{"compound": "Mg2TaN3", "space_group": "C2/c", "method": "HSE06", "computed min. direct gap [eV]": 3.47, "calculated density [g/cm3]": 6.15, "energy relative to the most stable decomposition products [meV per atom]": 6}
{"compound": "SmMoO3", "space_group": "Pnma", "method": "r²SCAN+U", "remark": "4f levels left out", "computed min. direct gap [eV]": 3.04}
{"compound": "silver bismuth selenide", "space_group": "P-3m1", "method": "HSE06", "computed min. direct gap [eV]": 1.37}
{"compound": "lithium metaborate", "space_group": "R-3m", "method": "HSE06", "computed min. direct gap [eV]": 6.32, "calculated density [g/cm3]": 1.97, "energy relative to the most stable decomposition products [meV per atom]": 276, "lab value": "LiBO2 (P21/c): optical gap 7.56 eV (vacuum-UV transmission cutoff); LiBO2 (phase not stated): density 2.18 g/cm³ (298 K, monoclinic)"}
{"compound": "lanthanum hafnium oxynitride", "space_group": "Ima2", "method": "HSE06", "computed min. direct gap [eV]": 3.58, "lab value": "LaHfO2N (Pnma): band gap 3.35 eV"}
{"compound": "BaCd2As2", "space_group": "I4/mmm", "method": "HSE06", "computed min. direct gap [eV]": 0.64, "calculated density [g/cm3]": 6.39, "lab value": "BaCd2As2 (P-3m1): band gap 0.73 eV (powder, photoluminescence)"}
{"compound": "TlTaBr6", "space_group": "F-43m", "method": "HSE06", "computed min. direct gap [eV]": 2.62}
{"compound": "LiBaNbSe4", "space_group": "I-4", "method": "r²SCANh", "computed min. direct gap [eV]": 2.06, "calculated density [g/cm3]": 4.29, "energy relative to the most stable decomposition products [meV per atom]": 16}
{"compound": "beta-HgS", "space_group": "F-43m", "method": "HSE06", "computed min. direct gap [eV]": 0.39, "lab value": "HgS (F-43m): optical gap 0.54 eV (film, absorption edge from transmission and reflection)"}
{"compound": "Li2Zn(CO3)2", "space_group": "P1", "method": "HSE06", "computed min. direct gap [eV]": 6.63, "calculated density [g/cm3]": 2.81}
{"compound": "vanadyl dibromide", "space_group": "Ama2", "method": "r²SCAN+U", "computed min. direct gap [eV]": 1.41}
{"compound": "RbLi2ScF6", "space_group": "R3m", "method": "HSE06", "computed min. direct gap [eV]": 9.01}
{"compound": "potassium enneachloroditungstate(III)", "space_group": "P63/m", "method": "HSEsol", "computed min. direct gap [eV]": 2.22, "computed Eg (with SOC) [eV]": 2.03, "calculated density [g/cm3]": 3.71, "energy relative to the most stable decomposition products [meV per atom]": 20}
{"compound": "VO(SO4)", "space_group": "P4/n", "method": "PBE", "computed min. direct gap [eV]": 1.73}
{"compound": "SrMgZnP2", "space_group": "P3m1", "method": "LAK", "computed min. direct gap [eV]": 2.04}
{"compound": "PbThCl8", "space_group": "Cm", "method": "HSE06", "computed min. direct gap [eV]": 4.22}
{"compound": "BaAg2GeS4", "space_group": "I-42m", "method": "HSE06", "computed min. direct gap [eV]": 2.17}
{"compound": "ZnRhF6", "space_group": "R-3", "method": "HSE06", "computed min. direct gap [eV]": 2.24}
{"compound": "TiS3", "space_group": "P21/m", "method": "HSE06", "computed min. direct gap [eV]": 1.10, "lab value": "band gap 1.3 eV"}
{"compound": "lithium zinc silicate", "space_group": "Cmc21", "method": "HSE06", "computed min. direct gap [eV]": 5.90}
{"compound": "KSnAs", "space_group": "P63mc", "method": "HSE06", "computed min. direct gap [eV]": 0.84}
{"compound": "cesium uranyl tetrachloride", "space_group": "C2/m", "method": "r²SCAN", "computed min. direct gap [eV]": 2.59}
{"compound": "Li2AuP", "space_group": "Pnma", "method": "HSE06", "computed min. direct gap [eV]": 1.28, "calculated density [g/cm3]": 5.66}
{"compound": "RbLa2AsS2", "space_group": "P-3m1", "method": "HSE06", "computed min. direct gap [eV]": 2.00}